Simulation summary

GaInAsN (space group P3m1) was studied in PET-OMat-S (machine-learned potential), where its elastic constant C44 equals 9.21 GPa, its νH equals 0.408, its Vickers hardness predicted by an empirical model equals 2.016 GPa, its longitudinal wave speed cL in a polycrystal equals 3.863 km s⁻¹, its polycrystalline transverse sound velocity equals 1.523 km s⁻¹ and its Debye characteristic temperature from elastic data equals 190.2 K.
Within r²SCAN, ordered CuIn0.5Ga0.5S2 (space group I-4) (ε_[110] = +1.5%, uniaxial) (remark: without LO-TO splitting) is found to have a highest-frequency Γ mode without LO–TO splitting of 338 cm⁻¹.
ordered In0.5Ga0.5S0.5Se0.5 (space group P3m1) ((0001) biaxial strain, ε∥ = +1.5%, ε⊥ = 0) was studied in HSE06+D3(BJ), where its calculated band gap equals 1.19 eV.
HfMo4Se10 (space group P-3m1) was studied in r2SCAN+rVV10, where its calculated band gap equals 0.00 eV.
Within r²SCAN, ordered AgCl0.75Br0.25 (space group I-42m) (ε_[001] = +0.75%, uniaxial) is found to have an atomic volume of 27.7 Å³/atom.
Zr2AgCd (space group P4/mmm) was studied in HSE, where its D(E) averaged from about 0.2 eV below to about 0.2 eV above EF equals 0.927 states/eV per atom, its avg. Fermi velocity vF equals 4.172 10⁵ m/s, its elastic constant C11 equals 85.25 GPa, its elastic constant C12 equals 115.8 GPa, its elastic constant C13 equals 80.30 GPa and its elastic constant C33 equals 149.1 GPa.
AlRhF6 (space group R-3) (-1.5% uniaxial strain along [1-100]) was studied in GGA-PBEsol, where its atomic volume equals 11.1 Å³/atom.
Within r²SCAN, TiW2C2 (space group Immm) (remark: without LO-TO splitting) is found to have a highest-frequency Γ mode without LO–TO splitting of 698 cm⁻¹.
Al2PBi (space group I-42d) was studied in r2SCAN+D3(BJ) (remark: doubtful: it includes the strain energy of another functional's geometry), where its formation energy per atom equals -0.30 eV per atom.
AgLa (space group Pm-3m) (keeping the MgLa lattice) was studied in r2SCAN-L, where its D(E) averaged from about 0.2 eV below to about 0.2 eV above EF equals 1.052 states/eV per atom and its avg. Fermi velocity vF equals 4.289 10⁵ m/s.
Within GGA-PBEsol, Rb4HCl3 (space group Cmmm) (P = 6 GPa) is found to have a mean electronic dielectric constant ε∞ of 2.772 and an orientationally averaged refractive index in the long-wavelength limit of 1.665.
Co2PtNiAlSi (space group I212121) (-1.5% biaxial strain in the (100) plane, other dimensions held) was studied in GGA-PBEsol, where its lowest ω_opt(Γ) (< 0 if imaginary) equals 88.84 cm⁻¹.
TaNb5 (space group Cmmm) was studied in PBEsol+SOC, where its calculated band gap equals 0.00 eV.
As measured, unstrained Si (diamond, Fd-3m) has a smallest direct gap of 3.4 eV (approximate). Within B3LYP, Si (space group C2/m) (+3% biaxial strain parallel to (001)) is found to have a calculated direct band gap of 1.356 eV.
Within r²SCAN, ZnHfSiO5 (space group C2/c) is found to have a formation energy per atom of -2.92 eV per atom.
Cu2Ga2STe3 (space group C2) (+1% biaxial strain in the (001) plane) was studied in GGA-PBEsol, where its atomic volume equals 24.6 Å³/atom.
Within LDA, V2CdCl6 (space group C2/m) (remark: not the ground state) is found to have a CBM effective mass of 0.54 mₑ.
Within HSEsol, Ta4SnC2P (space group P-6m2) is found to have an atomic volume of 14.2 Å³/atom.
Within HISS, Ag2CdVTe4 (space group I-42m) (-1.5% uniaxial strain along [001], other dimensions held) (remark: doubtful: it relaxed to a cell whose proportions differ from the given one's by over 8%) is found to have a calculated band gap of 0.00 eV.
TiSn3C4 (space group R3m) was studied in GGA-PBEsol, where its atomic volume equals 15.1 Å³/atom.
Pb4CdSTe4 (space group R-3m) (P = 2 GPa) was studied in CHGNet 0.3.0 (machine-learned potential), where its lowest ω_opt(Γ) (< 0 if imaginary) equals 18.44 cm⁻¹.
Experiment gives unstrained MgTe (F-43m) a band gap of 3.5 eV (quoted in the Experimental column of Table 1). Within HSE, MgTe (space group Fm-3m) (+4.5% biaxial strain parallel to (111)) is found to have a calculated direct band gap of 2.116 eV.
Ni9Ga2Ge (space group P-3m1) was studied in GGA-PBEsol, where its formation energy referenced to the Pm-3m phases of Ni3Ge and Ni3Ga equals 1.108 meV per atom, its νH equals 0.316, its longitudinal wave speed cL in a polycrystal equals 5.944 km s⁻¹, its polycrystalline transverse sound velocity equals 3.086 km s⁻¹ and its Debye characteristic temperature from elastic data equals 462.7 K.
Within r²SCAN, Ag2TiSeTe2 (space group Cmc21) is found to have an a of 13.07 Å, a lattice constant b of 7.387 Å, a lattice constant c of 7.296 Å, a crystal density of 5.636 g/cm³, an average nearest-neighbour interatomic distance of 2.580 Å and a mean bond length at the Se site for 4-fold coordination of 2.584 Å.